formula & space group & theory & remark & result & observed \\
\hline
Cs$_3$IrO$_4$ & #139 & r2SCAN & - & largest atomic moment 0.67 μB; magnetisation 0.00 T; lead of parallel spins over the best other order -1 meV per magnetic atom & - \\
Mn$_2$CrSbO$_6$ & #146 & r2SCAN+U & - & largest atomic moment 4.17 μB; magnetisation 0.00 T; lead of parallel spins over the best other order -31 meV per magnetic atom & Mn2CrSbO6 (P21/c): ordered moment 4.8 μB (for Mn, 2 K, neutron powder diffraction) \\
Li3V5O10 & P-1 & r2SCAN+U & - & largest atomic moment 1.48 μB; magnetisation 0.00 T; lead of parallel spins over the best other order -17 meV per magnetic atom & - \\
V3AsN & Cmcm & r2SCAN & - & largest atomic moment 0.93 μB; magnetisation 0.00 T; size of the spin polarisation at Fermi level 0.00 %; lead of parallel spins over the best other order -15 meV per magnetic atom & - \\
CaGdO2 & R-3m & r2SCAN & - & largest atomic moment 6.95 μB; magnetisation 0.00 T; size of the spin polarisation at Fermi level 0.00 %; lead of parallel spins over the best other order -25 meV per magnetic atom & - \\
Mn$_4$Co$_5$Ga & #166 & r2SCAN & the magnetic order is undecided & largest atomic moment 3.16 μB; magnetisation 0.00 T; size of the spin polarisation at Fermi level 0.00 %; lead of parallel spins over the best other order -2 meV per magnetic atom & - \\
Li$_2$CrF$_6$ & #14 & r2SCAN+U & the magnetic order is undecided & largest atomic moment 1.64 μB; magnetisation 0.25 T; lead of parallel spins over the best other order 1 meV per magnetic atom & - \\
V$_3$Fe & #225 & r2SCAN & - & largest atomic moment 1.73 μB; magnetisation 0.16 T; size of the spin polarisation at Fermi level 58 % & - \\
VNiRh$_2$ & #166 & r2SCAN & the magnetic order is undecided & largest atomic moment 0.50 μB; magnetisation 0.11 T; size of the spin polarisation at Fermi level 11 % & - \\
tetragonal Ca$_3$Mn$_2$Ge$_3$O$_{12}$ garnet & - & r2SCAN+U & - & largest atomic moment 3.38 μB; magnetisation 0.00 T; lead of parallel spins over the best other order -2 meV per magnetic atom & - \\
SrFe$_2$Si$_2$ & #139 & r2SCAN & - & largest atomic moment 2.46 μB; magnetisation 0.00 T; size of the spin polarisation at Fermi level 0.00 %; lead of parallel spins over the best other order -45 meV per magnetic atom & - \\
Rb$_2$CrF$_6$ & #139 & r2SCAN & the magnetic order is undecided & largest atomic moment 1.60 μB; magnetisation 0.15 T; lead of parallel spins over the best other order 0.0 meV per magnetic atom & - \\
Sc$_5$ZrCu$_4$ & #99 & r2SCAN & the magnetic order is undecided & largest atomic moment 0.25 μB; magnetisation 0.05 T; size of the spin polarisation at Fermi level 5 %; lead of parallel spins over the best other order 0.0 meV per magnetic atom & - \\
ZrFeAl & #38 & r2SCAN & the magnetic order is undecided & largest atomic moment 2.52 μB; magnetisation 0.12 T; size of the spin polarisation at Fermi level 21 %; lead of parallel spins over the best other order -13 meV per magnetic atom & - \\
SrFe2OSe2 & Pmmn & r2SCAN & - & largest atomic moment 2.97 μB; magnetisation 0.00 T; lead of parallel spins over the best other order -80 meV per magnetic atom & ordered moment 3.46 μB (for Fe, 10 K, neutron powder diffraction) \\
Co$_2$PS$_3$ & #4 & r2SCAN & - & largest atomic moment 0.90 μB; magnetisation 0.14 T; size of the spin polarisation at Fermi level 100 %; lead of parallel spins over the best other order 15.3 meV per magnetic atom & - \\
Ti$_3$V & #225 & r2SCAN & - & largest atomic moment 2.25 μB; magnetisation 0.04 T; size of the spin polarisation at Fermi level 40 % & - \\
Th$_3$CoSi$_2$ & #62 & r2SCAN & - & largest atomic moment 0.76 μB; magnetisation 0.09 T; size of the spin polarisation at Fermi level 21 %; lead of parallel spins over the best other order 18 meV per magnetic atom & - \\
B2 FeRh & Pm-3m & r2SCAN & - & largest atomic moment 3.43 μB; magnetisation 1.92 T; size of the spin polarisation at Fermi level 82 %; lead of parallel spins over the best other order 56 meV per magnetic atom & ordered moment 3.3 μB (CsCl type, for Fe, antiferromagnetic state, low temperature, near-equiatomic), saturation moment per atom 1.85 μB (CsCl-type, polycrystal, 52.0 at.% Rh; high-temperature ferromagnetic phase, extrapolated to 0 K, magnetization) \\
TbMnSi & P4/nmm & r2SCAN & 4f moments left out & largest atomic moment 3.60 μB; magnetisation 0.00 T; size of the spin polarisation at Fermi level 0.00 %; lead of parallel spins over the best other order -177 meV per magnetic atom & ordered moment 8.45 μB (for Tb, 2 K, neutron powder diffraction) \\
TaMoO5 & C2/c & r2SCAN+U & the magnetic order is undecided & largest atomic moment 0.54 μB; magnetisation 0.14 T; lead of parallel spins over the best other order 0.0 meV per magnetic atom & - \\
Mn$_5$Al$_2$B$_2$ & #64 & r2SCAN & - & largest atomic moment 2.66 μB; magnetisation 0.00 T; size of the spin polarisation at Fermi level 0.00 %; lead of parallel spins over the best other order -55 meV per magnetic atom & - \\
Ba$_5$Cr$_5$O$_{14}$ & #164 & HSE06 & - & largest atomic moment 2.38 μB; magnetisation 0.00 T; lead of parallel spins over the best other order -71 meV per magnetic atom & ordered moment 2.1 μB (5-layer polytype, for Cr, 5 K, neutron powder diffraction) \\
Ruddlesden-Popper Sr3Cr2O7 & I4/mmm & r2SCAN+U & the magnetic order is undecided & largest atomic moment 1.65 μB; magnetisation 0.00 T & - \\
Mn$_3$GaC & #221 & r2SCAN & - & largest atomic moment 3.09 μB; magnetisation 0.00 T; size of the spin polarisation at Fermi level 0.00 %; lead of parallel spins over the best other order -16 meV per magnetic atom & ordered moment 1.8 μB (cubic, for Mn, 4.2 K), saturation moment per atom 0.852 μB (cubic perovskite, ferromagnetic cubic phase) \\
α-TiPd & - & r2SCAN & the magnetic order is undecided & largest atomic moment 0.70 μB; magnetisation 0.00 T; size of the spin polarisation at Fermi level 0.00 %; lead of parallel spins over the best other order -2 meV per magnetic atom & - \\
LiFe3Ni12 & P4/mmm & r2SCAN & - & largest atomic moment 3.17 μB; magnetisation 1.16 T; size of the spin polarisation at Fermi level 45 %; lead of parallel spins over the best other order 14 meV per magnetic atom & - \\
Ag2Cu2O3 & I41/amd & r2SCAN & - & largest atomic moment 0.58 μB; magnetisation 0.00 T; lead of parallel spins over the best other order -44 meV per magnetic atom & - \\
Ca$_3$FeRhO$_6$ & #167 & r2SCAN & - & largest atomic moment 3.84 μB; magnetisation 0.00 T; lead of parallel spins over the best other order -2 meV per magnetic atom & - \\
YCu$_2$O$_4$ & #15 & r2SCAN+U & - & largest atomic moment 0.64 μB; magnetisation 0.00 T; lead of parallel spins over the best other order -2 meV per magnetic atom & - \\
HfV$_2$O$_6$ & #12 & r2SCAN+U & - & largest atomic moment 0.73 μB; magnetisation 0.00 T; lead of parallel spins over the best other order -1 meV per magnetic atom & - \\
U$_2$AsN$_2$ & #164 & r2SCAN & - & largest atomic moment 1.31 μB; magnetisation 0.40 T; size of the spin polarisation at Fermi level 100 %; lead of parallel spins over the best other order 18.6 meV per magnetic atom & ordered moment 1.6 μB (for U, 4 K, neutron diffraction) \\